Calculated properties

LAK run on Al5W (P6322, No. 182) finished: electronic DOS in a window of about ±0.4 eV centered on the Fermi energy = 0.167 states/eV per atom
GGA-PBEsol run on Rh5B4 (P63/mmc, No. 194), at a pressure of 2 GPa finished: electronic DOS in a window of about ±0.4 eV centered on the Fermi energy = 0.325 states/eV per atom
r2SCAN+rVV10 run on Zr2SSe2Te (P3m1) finished: electronic DOS in a window of about ±0.4 eV centered on the Fermi energy = 0.347 states/eV per atom
GGA-PBEsol run on Al10Co3PtRh (Pm, No. 6) finished: electronic DOS in a window of about ±0.4 eV centered on the Fermi energy = 0.427 states/eV per atom
rev-vdW-DF2 run on ReMo2TaS8 (P2/m, No. 10), at a pressure of 1.5 GPa finished: electronic DOS in a window of about ±0.4 eV centered on the Fermi energy = 0.519 states/eV per atom
GGA-PBEsol run on Ga2AsN3 (R3, No. 146) finished: electronic DOS in a window of about ±0.4 eV centered on the Fermi energy = 0.151 states/eV per atom
GGA-PBE run on AlTa3C2 (P63/mmc, No. 194), -2.25% (0001) biaxial strain finished: electronic DOS in a window of about ±0.4 eV centered on the Fermi energy = 0.154 states/eV per atom, strain energy = 22.14 meV/atom, half-trace of the in-plane stress tensor (compression negative) = -12.27 GPa
LDA run on Ti2Mo2S3Se5 (P3m1) finished: electronic DOS in a window of about ±0.4 eV centered on the Fermi energy = 0.288 states/eV per atom
optB88-vdW run on HfW3S4O4 (Cmmm), +1.5% biaxial strain in the (001) plane, other dimensions held finished: electronic DOS in a window of about ±0.4 eV centered on the Fermi energy = 0.406 states/eV per atom
vdW-DF-C09 run on CdMnPb2O4 (P4/mmm, No. 123) finished: electronic DOS in a window of about ±0.4 eV centered on the Fermi energy = 0.127 states/eV per atom, largest local magnetic moment (spin contribution) = 2.566 μ_B
PW91 run on Ag3LaBa2O6 (P4/mmm, No. 123) (remark: doubtful) finished: electronic DOS in a window of about ±0.4 eV centered on the Fermi energy = 0.123 states/eV per atom
vdW-DF-C09 run on AlP2N3 (C2/m, No. 12), -1% (001) biaxial strain (remark: doubtful) finished: electronic DOS in a window of about ±0.4 eV centered on the Fermi energy = 0.174 states/eV per atom
r²SCAN run on GaSb11 (Cm, No. 8) (remark: doubtful) finished: electronic DOS in a window of about ±0.4 eV centered on the Fermi energy = 0.321 states/eV per atom
WC run on Cu5W (P6322, No. 182), at a pressure of 9 GPa finished: electronic DOS in a window of about ±0.4 eV centered on the Fermi energy = 0.624 states/eV per atom
PBE+D3 run on Li9Sn4 (P63/mmc), +1.6% biaxial strain in the (0001) plane, other dimensions held finished: electronic DOS in a window of about ±0.4 eV centered on the Fermi energy = 0.238 states/eV per atom
vdW-DF run on WNb2TaC2 (P3m1, No. 156), -1% (0001) biaxial strain finished: electronic DOS in a window of about ±0.4 eV centered on the Fermi energy = 0.396 states/eV per atom
LDA+U run on copper gallium oxide (P3m1, No. 156) finished: electronic DOS in a window of about ±0.4 eV centered on the Fermi energy = 0.284 states/eV per atom, spin polarization around the Fermi energy = -32.83 %, largest local magnetic moment (spin contribution) = 0.310 μ_B
GGA-PBEsol run on olivine ferric phosphate (remark: not the ground state) finished: electronic DOS in a window of about ±0.4 eV centered on the Fermi energy = 0.334 states/eV per atom, spin polarization around the Fermi energy = -33.68 %, largest local magnetic moment (spin contribution) = 3.873 μ_B [experimental value: ordered moment 4.15 μB (for Fe, at 2 K, by neutron diffraction, on a powder)]
GGA-PBEsol run on Ru2KS6 (Fd-3m, No. 227), at a pressure of 8 GPa finished: electronic DOS in a window of about ±0.4 eV centered on the Fermi energy = 0.806 states/eV per atom
rev-vdW-DF2 run on MoNbN2 (Pnnm, No. 58) finished: electronic DOS in a window of about ±0.4 eV centered on the Fermi energy = 0.433 states/eV per atom
GGA-PBEsol run on Mn4Cu4PAs3 (Amm2, No. 38), +2% (001) biaxial strain (remark: not the ground state) finished: electronic DOS in a window of about ±0.4 eV centered on the Fermi energy = 0.640 states/eV per atom, spin polarization around the Fermi energy = -14.94 %, largest local magnetic moment (spin contribution) = 3.004 μ_B, strain energy = 2.826 meV/atom
r²SCAN run on MoWN2 (P3m1, No. 156), +0.75% (0001) biaxial strain finished: electronic DOS in a window of about ±0.4 eV centered on the Fermi energy = 0.380 states/eV per atom
LDA run on Fe5B2Si (I4/mcm, No. 140), -1.6% (001) biaxial strain finished: electronic DOS in a window of about ±0.4 eV centered on the Fermi energy = 0.914 states/eV per atom, spin polarization around the Fermi energy = -40.27 %, largest local magnetic moment (spin contribution) = 1.840 μ_B
GGA-PBEsol run on Al8Mn4Lu (I4/mmm, No. 139), at a pressure of 2 GPa finished: electronic DOS in a window of about ±0.4 eV centered on the Fermi energy = 0.640 states/eV per atom